Calculated properties

With rev-vdW-DF2, we obtain for MnPSe3 (manganese phosphorus triselenide) in No. 12 a theoretical energy gap of 0.0 eV. In experiments on MnPSe3 (R-3), the optical gap is 2.5 eV.
With MACE-MPA-0 (machine-learned potential), we obtain for a substitutional As impurity at the Se site (site 2 of 2) in SSeSn in No. 5 (1 in 8) an energy of substitution of 1.3 eV.
With PBE+D3(BJ), we obtain for a 2D sheet of HfTe2 (hafnium ditelluride) in No. 164 (5 layers) a mean nearest-neighbour (NN) spacing of 2.874 Å, a thickness t measured between outermost atomic centres of 30.02 Å and a mean spacing of neighbouring layers of 6.604 Å.
Calculations on the (10-10) surface of CoCu in P63/mmc (6.4 Å film) with SevenNet-0 (machine-learned potential) yield a surface energy per unit area of 1.6 J m-2.
Calculations on a neutral Sr interstitial in SrAl2Si2 in P-3m1 (30-atom cell, from the pure elements) with DFT (PBE) (remark: doubtful: it includes the strain energy of another functional's geometry) yield a defect formation enthalpy ΔHf of 2.3 eV.
With PBE+D3, we obtain for PbF4 in I4/mmm a theoretical Eg^dir of 2.267 eV.
Calculations on a NbRu3Ta2(110) slab in No. 123 (4.3 Å film) with PW91 yield a mean density of states in a window of roughly ±0.2 eV centred on EF of 1.147 states/eV per atom.
Calculations on a GeNbNi2(100) slab in No. 59 (4.0 Å film) with DFT (PBE) yield a surface energy per unit area of 1.8 J m-2.
Calculations on the neutral Li interstitial in SiC (silicon carbide) in No. 119 (under +1% of biaxial strain in the (001) plane, 32-atom cell) with AM05 yield a theoretical largest Eg near the Fermi energy of 1.023 eV and a theoretical gap between the highest occupied and lowest unoccupied levels of 0.000 eV. Experimentally, undoped SiC (4H, P63mc) has a band gap of 3.29 eV.
With DFT-LDA, we obtain for a sheet of 3R-MoSSe in R3m (2 layers) (remark: doubtful) an E_vac − E_CBM of 5.0 eV.
With PET-MAD-S 1.6 (machine-learned potential), we obtain for a rhombohedral antimony(11-20) slab (13.1 Å film) a surface energy per unit area of 0.5 J m-2.
Calculations on a sheet of BP in P63/mmc (3 layers) with DFT-LDA yield an E_vac − E_CBM of 5.3 eV.
Calculations on AsGaInN in No. 156 with PET-MAD-S 1.6 (machine-learned potential) yield an elastic constant C44 of 34.15 GPa, a Poisson's ratio (Hill) of 0.286, an empirical Vickers hardness estimate of 6.798 GPa, a longitudinal acoustic velocity (polycrystalline average) of 5.009 km s⁻¹, a polycrystalline shear wave velocity of 2.741 km s⁻¹ and a θD from elastic constants of 341.3 K.
Calculations on a β-platinum(II) iodide(001) slab in No. 14 (6.8 Å film) with HSE06@PBE yield an E_vac − E_CBM of 5.3 eV.
With DFT (PBE), we obtain for a neutral W vacancy defect in 2H-tungsten diselenide in No. 194 (24-atom cell) (remark: doubtful: the moment doesn't fit the electron count, so bands are partly filled on this k-mesh) a total magnetization of the cell of 0.748 μB and a maximum local spin moment of 0.148 μB.
Calculations on the (001) surface of Hg in Im-3m (5.7 Å film) with DFT (PBE) yield a mean nearest-neighbour (NN) spacing of 3.508 Å, a geometric slab thickness excluding atomic radii of 4.429 Å and a shortest interatomic distance of 3.508 Å.
With PET-MAD-S 1.6+D3(BJ) (machine-learned potential), we obtain for a neutral Sb-on-Te antisite (next to 3 Bi) in BiSbTe3 in R3m (35-atom cell, from the pure elements) a defect formation enthalpy ΔHf of 0.8 eV.
With LAK, we obtain for Al3As3In2Sb2 in No. 8 (remark: doubtful: it includes the strain energy of another functional's geometry) a formation energy of -0.4 eV per atom.
Calculations on a baddeleyite titanium dioxide(001) slab (7.4 Å film) with DFT (PBE) yield a valence band maximum below the vacuum level of 7.7 eV. When TiO2 (P42/mnm) is measured, the ionisation energy is 7.36 eV (single crystal, (001) face, photoelectron spectroscopy).
With PET-OMAD-S (machine-learned potential), we obtain for GePbSiSn in No. 25 a mixing energy relative to Si2GeSn and Pb2GeSn in the Pmm2 structure of 83.56 meV per atom.
Calculations on a Si4TaTi(010) slab in No. 38 (3.5 Å film) with DFT-LDA yield an E_vac − EF of 4.7 eV.
With DFT (PBEsol), we obtain for a (001)-oriented film of TaC (tantalum carbide) (about 11 Å thick, with Nb for the outermost Ta) a mean nearest-neighbour (NN) spacing of 2.173 Å, a thickness t measured between outermost atomic centres of 8.953 Å and a distance from a substituted site to the nearest host atom in the film of 2.095 Å.
With r2SCAN meta-GGA, we obtain for a neutral Hf vacancy defect in C15 HfZn2 in No. 227 (24-atom cell) a mean density of states in a window of roughly ±0.4 eV centred on EF of 0.691 states/eV per atom.
Calculations on a 2D sheet of SSeSi with PET-OMAD-S (machine-learned potential) yield a formation energy of -0.5 eV per atom.
With LAK, we obtain for a zincblende Si0.5Sn0.5(110) slab (8.5 Å film, hydrogen-capped) an E_vac − E_CBM of 3.1 eV.
Calculations on Pb2ZrTiO6 (PZT 50/50) in No. 225 with DFT (PBEsol) yield a theoretical energy gap of 2.3 eV.
Calculations on a substitutional In impurity at the Sn site in alpha-tin monoxide (25% In) with r2SCAN+D3(BJ) yield a mean density of states in a window of roughly ±0.4 eV centred on EF of 0.153 states/eV per atom.
Calculations on a substitutional Cd impurity at the In site (6-fold site) in CuIn5Se8 in No. 119 (1 in 10) with r2SCAN meta-GGA yield an a of 7.956 Å, a c-axis length of 11.28 Å, an average bond length at the dopant site (6 nearest neighbors) of 2.785 Å and a ΔV/V (per-atom volumes) of -0.126 %.
With HSE06@PBE, we obtain for a (111) slab of frankdicksonite (barium fluoride) (7.2 Å film) a theoretical energy gap of 8.0 eV. In experiments on bulk BaF2 (cubic fluorite, Fm-3m), the band gap is 11.0 eV.
With PBE+D4, we obtain for the (110) surface of chalcopyrite CuInS2 in I-42d (5.9 Å film) a theoretical Eg^dir of 0.937 eV. When bulk CuInS2 (chalcopyrite, I-42d) is measured, the band gap is 1.54 eV.
Calculations on a neutral Sb vacancy in a sheet of CdSbSe3 (30-atom cell) with DFT (PBEsol) yield a thickness t measured between outermost atomic centres of 4.011 Å, an average nearest-neighbor outward relaxation at the defect site of -0.618 Å and a maximum atomic displacement in the host lattice of 1.341 Å.
Calculations on Sn substituting for Si (next to 4 Co) in Co2NiSi6 in C2/m (1 in 24) with DFT (PBEsol) yield an a of 5.369 Å, a b of 5.366 Å, a c-axis length of 8.472 Å, an average bond length at the dopant site (4 nearest neighbors) of 2.442 Å and a ΔV/V (per-atom volumes) of 2.216 %.